Simulation summary

| formula | space group | system | theory | remark | result | experimental value |
|---|---|---|---|---|---|---|
| NpAl3 | Pm-3m | +4.5% uniaxial deformation along [110] | SevenNet-0 (machine-learned potential) | not the ground state; without LO-TO splitting | top optical phonon 228 cm-1 | - |
| Ti2In3 | Fdd2 | - | r2SCAN meta-GGA | - | volume 20.1 Å³/atom | - |
| Hf2ZrSiO8 | P-42m | - | r2SCAN meta-GGA | - | mean electron mass 2.15 m_e | - |
| CsInAs | C2/m | - | r2SCAN meta-GGA | - | lowest optical phonon at the zone centre (negative if imaginary) 47.33 cm⁻¹ | - |
| rock-salt VN | Fm-3m | 16 GPa | rSCAN | - | volume 8.3 Å³/atom | VN (Fm-3m) at ambient pressure: volume = 8.82 Å³/atom (293 K, diffraction) |
| C16H4Cl4N4 | P-1 | 0.5 GPa | r²SCAN+D3(BJ) | doubtful: the cell isn't fully relaxed | mean electron mass 3.05 m_e | - |
| Fe3Se | Cmcm | - | DFT (PBEsol) | - | lowest optical phonon at the zone centre (negative if imaginary) 81.98 cm⁻¹ | - |
| ordered Sr0.5Ca0.5AuAl | P-3m1 | - | r2SCAN meta-GGA | - | density of states within about 0.2 eV of the Fermi level 0.554 states/eV per atom | - |